First-principles data

Experiment gives C4H12Ag2N4O8Pt (P21/c) at ambient pressure a volume of 10.39 Å³/atom (120 K, diffraction). With rVV10, we obtain for monoclinic C4H12Ag2N4O8Pt (space group P21/c) (under 0.5 GPa) a volume of 10.1 Å³ per atom. Calculations on tetragonal SnInCuTe4 (space group I-4) with hybrid DFT (HSE06) yield a volume of 33.2 Å³ per atom. Calculations on TaGe (space group F-43m) with LAK yield a volume of 25.8 Å³ per atom. With DFT (r2SCAN), we obtain for hexagonal Hf7P3 (space group P63mc) a volume of 18.6 Å³ per atom. With DFT (r2SCAN), we obtain for LaRhZn (space group P-62m) a volume of 20.7 Å³ per atom. Calculations on triclinic InBa (space group P-1) with DFT (PBEsol) yield a volume of 36.1 Å³ per atom. Calculations on monoclinic Ni8IrTa2 (space group C2/m) (+0.75% isotropic strain within the (001) plane) with PET-OMat-S (machine-learned potential) yield a volume of 12.4 Å³ per atom. With DFT (r2SCAN), we obtain for orthorhombic ordered Sn0.5Ge2.5Pb (space group Pmm2) (-2.25% strain applied along the [001] axis) a volume of 28.4 Å³ per atom. With DFT (PBEsol), we obtain for trigonal AlInScN3 (space group P3m1) a volume of 13.3 Å³ per atom. With MACE-MPA-0 (machine-learned potential), we obtain for trigonal InAu2Pd (space group P3m1) (-0.75% strain applied along the [11-20] axis) a volume of 18.7 Å³ per atom. Calculations on Ag2HfWO6 (space group R3) with DFT (PBEsol) yield a volume of 13.3 Å³ per atom. With PET-OMat-S (machine-learned potential), we obtain for trigonal CoRu7W2 (space group P3m1) a volume of 14.0 Å³ per atom. Calculations on Zr6AuBi2 (space group P-62m) with hybrid DFT (HSE06) yield a volume of 22.8 Å³ per atom. Calculations on tetragonal W4VC3 (space group I4/mcm) with DFT (PBEsol) yield a volume of 11.2 Å³ per atom. With DFT (PBEsol), we obtain for triclinic Li2C2N2SeS (space group P1) (ordering with P1 symmetry, 67% of pairs unlike) a volume of 21.7 Å³ per atom. With SOGGA, we obtain for tetragonal Au8Rh (space group I4/mmm) (+1.5% strain applied along the [001] axis) a volume of 16.4 Å³ per atom. Calculations on orthorhombic Cu4Ni3Ir (space group Cmm2) with DFT (r2SCAN) yield a volume of 11.6 Å³ per atom. With DFT (r2SCAN), we obtain for trigonal HgCdSTe (space group P3m1) (+0.5% isotropic strain within the (11-20) plane) a volume of 30.5 Å³ per atom. Calculations on monoclinic CrVZr4N6 (space group C2/m) with DFT (PBEsol) yield a volume of 10.9 Å³ per atom. Experimentally, HgCN2 (P21/c) has a volume of 15.25 Å³/atom (diffraction). With rev-vdW-DF2, we obtain for monoclinic mercury(II) cyanamide (space group P21/c) a volume of 15.7 Å³ per atom. With MACE-MPA-0 (machine-learned potential), we obtain for orthorhombic Al2YLaO6 (space group Pmma) (ordering with Pmma symmetry, 67% of pairs unlike) a volume of 10.8 Å³ per atom. Calculations on monoclinic beryllium diphosphide (space group P21/c) (under 5 GPa) with hybrid DFT (HSE06) yield a volume of 15.3 Å³ per atom. With SOGGA, we obtain for orthorhombic Zn2NiIr2Zr3Mg (space group Amm2) a volume of 16.6 Å³ per atom. With DFT (LDA), we obtain for tetragonal ordered CdSe0.5Te0.5 (space group P-4m2) a volume of 30.5 Å³ per atom.